Calculated properties

compound & symmetry & system & functional & remark & result & measured \\
\hline
tetragonal Ti2V2Mn & I4/mmm, no. 139 & (110)-oriented surface, 8.5-Å-thick slab & HISS & doubtful: it includes the strain energy of another functional's geometry & surface energy per unit area 2.95 J/m^2 & - \\
BeZnSnGeP4 & I-4 & - & GGA-PBEsol & - & V/N 19.8 Å³/atom & - \\
YIrBi & P-62m & (10-10) surface, 13.1 Å film & HSE & doubtful: it includes the strain energy of another functional's geometry & surface energy per unit area 1.06 J/m^2 & - \\
Sn3Ge4Se2Te5 & Cm & Sb substituting for Ge (site 1 of 4), 25% Sb & vdW-DF-cx & - & theoretical HOMO-LUMO gap 0.000 eV & - \\
hexagonal HfZrAsP & P63mc, no. 186 & Ti at the Zr position, 1 of 8 replaced & HISS & - & density of states within about 0.4 eV of the Fermi energy 0.211 states/eV per atom & - \\
monoclinic niobium tetratelluride & C2/c, no. 15 & Pd at the Nb position, 1 of 6 replaced & GGA-PBEsol & doubtful & ΔE_sub 2.16 eV & - \\
Cr3Si-type Mo3Sn & - & Al at the Mo position, 1 of 24 replaced & TM & doubtful: it includes the strain energy of another functional's geometry & ΔE_sub 0.48 eV & - \\
tetragonal CaNi2SiAs & I4mm, no. 107 & (100)-oriented surface, 7.9-Å-thick slab & r2SCAN-L & - & density of states within about 0.2 eV of the Fermi energy 0.601 states/eV per atom & - \\
Ti5MnIr6 & P2/m & - & r²SCAN & not the ground state & isotropic aggregate V_P 5.199 km/s; transverse elastic wave velocity in the polycrystal 2.695 km/s; Debye temperature from elastic constants 366.2 K & - \\
monoclinic Ta7Mo & P2/m, no. 10 & neutral antisite Mo on the Ta sublattice (site 2 of 4), 32-site supercell & GGA-PBEsol & - & density of states within about 0.4 eV of the Fermi energy 1.172 states/eV per atom & - \\
hexagonal lanthanum scandium oxide & P-6m2, no. 187 & neutral antisite Sc on the La sublattice, 45-site supercell & GGA-PBEsol & - & theoretical largest spacing between adjacent energy levels near the Fermi level 1.500 eV; theoretical HOMO-LUMO gap 1.500 eV & undoped LaScO3 (Pnma): band gap = 6.0 eV (onset of optical conductivity) \\
Sr10TeSSe8 & Cmmm & - & HSE & - & theoretical band gap E_g 3.02 eV & - \\
monoclinic ordered In0.4Al0.6P & Cm, no. 8 & neutral antisite In on the P sublattice (site 5 of 5), 30-site supercell & PBEsol+D3 & doubtful: the moment doesn't fit the electron count, so bands are partly filled on this k-mesh & total spin moment m_s of the cell 0.561 Bohr magnetons; max. atomic spin moment m_s 0.168 Bohr magnetons & - \\
monoclinic ScIn2Al3N6 & Cm, no. 8 & Hg at the Al position (site 2 of 3), 1 of 9 replaced & GGA-PBEsol & - & ΔE_sub 6.42 eV & - \\
Hf5Te4 & I4/m & La substituting for Hf (13-fold site), 6.67% La & mBEEF & - & density of states within about 0.4 eV of the Fermi energy 0.619 states/eV per atom & - \\
InGa4AsSb4 & Cm & - & HISS & - & electron effective mass 0.04 mₑ & - \\